Simulation summary

MS1 run on Ca3SnF2 (Cmcm) finished: calculated minimum vertical band gap = 1.198 eV
RS-DDH run on Be4Te3Se (Amm2) finished: calculated electronic band gap = 2.79 eV
DFT (r2SCAN) run on Na2ZnSnS4 (I-42m) finished: frequency of the lowest Γ-point optical mode (negative values denote imaginary frequencies) = 78.01 1/cm
DFT-PBEsol run on CaZnO2 (R-3m) finished: ΔH_f = -2.11 eV/atom
Tersoff (force field) run on β-cristobalite SiO2 (I-42d) finished: average volume per atom = 15.9 Å³ per atom [experiment: SiO2 (P3221): volume = 12.57 Å³/atom (diffraction)]
PET-OMat-S+D3(BJ) (machine-learned potential) run on HfVBr6 (P-31m) finished: average volume per atom = 29.3 Å³ per atom
DFT-PBEsol run on Rb2CaZnF6 (Fm-3m), using the Rb2CaCdF6 cell parameters finished: frequency of the lowest Γ-point optical mode (negative values denote imaginary frequencies) = 56.71 1/cm, orientationally averaged electronic relative permittivity ε_r,∞ = 2.270, mean long-wavelength refractive index = 1.507, n_e − n_o = 0.000
hybrid DFT (HSE06) run on GeSe2O6 (P21/c), (100)-plane biaxial strain: +1% finished: calculated minimum vertical band gap = 5.803 eV [experiment: unstrained GeSe2O6 (P21/c): band gap = 5.27 eV (powder, optical diffuse reflectance)]